B3LYP predicts that FrCsPb2F6 (Fm-3m) (-2.4% biaxial strain in the (111) plane) has a calculated VBM–CBM gap of 4.34 eV. rev-vdW-DF2 gives MnSb₂ (I4/mcm) an atomic volume of 20.5 Å3/atom. r2SCANh predicts that MgGeN₂ (R3m) has a calculated min. direct gap of 1.340 eV. Measurements on MgGeN2 (Pna21) find a band gap of 4.28 eV (film, optical transmittance). r2SCAN+D3(BJ)-ATM gives Lu2SbTe (C2/m) an atomic volume of 27.4 Å3/atom.